Simulation summary

Formula; Space group; System; lab value; Theory; Result
AgCu₂Al; P3̄m1; -; -; EAM (force field); incompressibility 98 GPa
α-germanium telluride; -; at a pressure of 1.5 GPa; GeTe (R3m) at ambient pressure: shear modulus = 20 GPa (resonant ultrasound spectroscopy at room temperature), Young's modulus = 50.9 GPa (resonant ultrasound spectroscopy at room temperature); PET-OMAD-S (machine-learned potential); "arithmetic mean of the Voigt and Reuss shear moduli 28.98 GPa; E_Hill 71.93 GPa; elastic constant C11 95.94 GPa; elastic constant C12 22.87 GPa; elastic constant C13 34.33 GPa; elastic constant C33 53.10 GPa"
GaBAs₂; P4̄m2; (001) in-plane biaxial strain of -1%; -; PET-MAD-S 1.6 (machine-learned potential); atomic volume 17.7 Å3/atom
TaZrC₂; P6̄m2; -; -; LDA; calculated E_g 0.00 eV